Calculated properties

DFT (PBEsol) predicts that a 2D sheet of SnPtS2Se2 has a valence band maximum below the vacuum level of 5.4 eV.
DFT (r2SCAN) gives the (110) surface of zinc-blende ZnSe (F-43m) (12.2 Å film) a valence band maximum below the vacuum level of 6.0 eV. In the lab, it shows an ionisation energy of 6.82 eV ((110) face, photothreshold).
hybrid DFT (HSE06) predicts that the (010) face of ordered AlP0.2As0.6Sb0.2 (Imm2) (film 4.1 angstroms in thickness) has a valence band maximum below the vacuum level of 5.5 eV.
DFT (PBEsol) predicts that the (100) face of ordered Zr0.5Ti0.5O2 (C2/m) (film 15.4 angstroms in thickness) has a valence band maximum below the vacuum level of 6.1 eV.
TPSS predicts that the (100) face of RbO (Immm) (film 10.4 angstroms in thickness) has a valence band maximum below the vacuum level of 2.0 eV.
DFT (PBE) predicts that the (100) face of Ga3As2Sb (I-4m2) (film 10.3 angstroms in thickness) has a valence band maximum below the vacuum level of 4.6 eV.
DFT-LDA predicts that the (010) face of monoclinic hafnium oxide (film 10.4 angstroms in thickness) has a valence band maximum below the vacuum level of 4.0 eV.
DFT (PBE) predicts that a 2D sheet of SbAsN2 has a valence band maximum below the vacuum level of 4.9 eV.
DFT-LDA gives the (100) face of α-PbO2-type titanium dioxide (film 6.9 angstroms in thickness) a valence band maximum below the vacuum level of 8.0 eV. As measured, TiO2 (anatase, I41/amd) has an ionisation energy of 7.3 eV (valence band maximum relative to vacuum).
hybrid DFT (HSE06) predicts that the (100) face of ordered Si0.5Sn0.5 (Pmm2) (H-terminated 6.4 Å slab) has a valence band maximum below the vacuum level of 5.1 eV.
PBE+D3 predicts that the (10-11) face of corundum-type gallium oxide (film 6.3 angstroms in thickness) has a valence band maximum below the vacuum level of 7.6 eV.
DFT (PBE) predicts that a 2D sheet of MnPtS4 has a valence band maximum below the vacuum level of 6.2 eV.
PBE0@PBE gives the (110) face of zinc-blende gallium nitride (F-43m) (film 4.8 angstroms in thickness) a valence band maximum below the vacuum level of 6.8 eV. Experiment gives GaN (P63mc) an ionisation energy of 7.5 eV (p-type; sum of electron affinity and band gap).
DFT (r2SCAN) predicts that a 2D sheet of Si3H (P-3m1) (1 layer thick) has a valence band maximum below the vacuum level of 4.8 eV.
PBE0@PBE gives a sheet of Hf2ZrSe6 (C2/m) (1 layer) a valence band maximum below the vacuum level of 6.2 eV.
DFT (PBE) gives the (001) surface of β-ZnP2 (P21/c) (7.4 Å film) a valence band maximum below the vacuum level of 4.9 eV.
DFT (PBEsol) gives the (110) surface of chalcopyrite ZnSnP2 (I-42d) (4.0 Å film) a valence band maximum below the vacuum level of 5.4 eV. In the lab, ZnSnP2 (I-42d) shows an ionisation energy of 5.2 eV.
PBE+D3(BJ) gives the (110) surface of rutile SnO2 (P42/mnm) (10.2 Å film) a valence band maximum below the vacuum level of 7.1 eV. Measurements on SnO2 (rutile, P42/mnm) find an ionisation energy of 8.5 eV.
RPBE gives the (11-20) face of ordered Mg0.5Hg0.25Zn0.25Te (R3m) (film 6.9 angstroms in thickness) a valence band maximum below the vacuum level of 5.3 eV.
r2SCAN+rVV10 predicts that the (010) surface of In3GaP4 (Cm) (8.2 Å film) has a valence band maximum below the vacuum level of 5.5 eV.
DFT-LDA gives a 2D sheet of ordered GaTe0.5S0.5 (remark: doubtful) a valence band maximum below the vacuum level of 4.8 eV.
DFT (PBEsol) predicts that the (11-20) face of GaBP2 (P3m1) (film 5.2 angstroms in thickness) has a valence band maximum below the vacuum level of 5.3 eV.
DFT (PBE) predicts that a 2D sheet of AlGa2Se2S has a valence band maximum below the vacuum level of 6.0 eV.
DFT (PBE) predicts that the (110) surface of theta-Al2O3 (C2/m) (11.4 Å film) has a valence band maximum below the vacuum level of 6.4 eV.
PBE+D3(BJ) gives a 2D sheet of hexagonal gallium telluride (P63/mmc) (2L) a valence band maximum below the vacuum level of 4.9 eV. Experimentally, GaTe (C2/m) has an ionisation energy of 4.95 eV.
HSE06@PBE predicts that the (11-20) face of GaBNP (R3m) (film 6.4 angstroms in thickness) has a valence band maximum below the vacuum level of 5.8 eV.
DFT (PBEsol) gives the (100) face of ordered Ba0.5Sr0.5HfO3 (I-42m) (film 8.7 angstroms in thickness) a valence band maximum below the vacuum level of 5.9 eV.
hybrid DFT (HSE06) gives a 2D sheet of Pb3Bi2Sb4Te12 a valence band maximum below the vacuum level of 5.5 eV.
DFT (PBEsol) gives the (001) face of orthorhombic lanthanum scandate (Pnma) (film 11.3 angstroms in thickness) a valence band maximum below the vacuum level of 5.6 eV.
DFT (r2SCAN) predicts that the (010) face of silver sulfide (Ag2S) (Cmcm) (film 3.5 angstroms in thickness) has a valence band maximum below the vacuum level of 6.1 eV.
r2SCAN+rVV10 predicts that a 2D sheet of SnPtS4 has a valence band maximum below the vacuum level of 6.4 eV.
rSCAN predicts that a 2D sheet of ordered Ba0.5Sr0.5Bi2O4 (remark: doubtful) has a valence band maximum below the vacuum level of 5.1 eV.